crystal, symmetry, lab value, theory, average volume per atom [Å^3/atom]
PbHfO₃, "P4mm, No. 99", "PbHfO3 (Pbam): volume = 14.10 Å³/atom (100 K, diffraction)", LDA, 13.7
ordered GaAs₀.₅Sb₀.₅, "P3m1, No. 156", -, r²SCAN, 25.8
1T-HfSe₂, "P3̄m1, No. 164", -, CHGNet 0.3.0+D3(BJ) (machine-learned potential), 23.9
CsRbClBr, "P4mm, No. 99", -, PET-OMAD-S (machine-learned potential), 33.7
VOBr, "Pmmn, No. 59", volume = 17.92 Å³/atom (diffraction), PBE+D3(BJ), 17.7
PdTeSe, "P2₁3, No. 198", -, r²SCAN, 22.6
AlGa₃P₂As₂, "Pm, No. 6", -, GFN1-xTB (tight binding), 22.7
Hg₃SeTe₂, "P3m1, No. 156", -, PET-OMat-S (machine-learned potential), 34.9
Hf₄Al₂CN, "P3̄m1, No. 164", -, PET-OMat-S (machine-learned potential), 16.3
PdPt₃Se₈, "R3̄, No. 148", -, MACE-MPA-0 (machine-learned potential), 20.0
La₃Al₂GaO₉, "P3̄m1, No. 164", -, SevenNet-l3i5 (machine-learned potential), 11.4
GePb₃C₃Sn, "Pmm2, No. 25", -, r²SCAN, 20.7
AgIn, "P6̄m2, No. 187", -, PET-OMat-S (machine-learned potential), 21.5
InGaPAs, Cm, -, PET-OMat-S (machine-learned potential), 25.0
cubic InN, -, InN (P63mc): volume = 15.39 Å³/atom (diffraction), optB88-vdW, 16.4
CsSnI₂Br perovskite, "P4/mmm, No. 123", -, PET-OMat-S (machine-learned potential), 46.9